Computed values

rhombohedral silver monoiodide (AgI) [#160] by r²SCAN+D4 => volume 32.3 Å³/atom; vs experiment: AgI (P6mm): volume 34.45 Å³/atom (diffraction)
orthorhombic Li₂KAs [#59] by r2SCAN => volume 23.3 Å³/atom
NbMoO4 [P21] by r2SCAN => volume 11.4 Å³/atom
In4As2Se3 [P3m1] by r²SCAN+rVV10 => volume 27.5 Å³/atom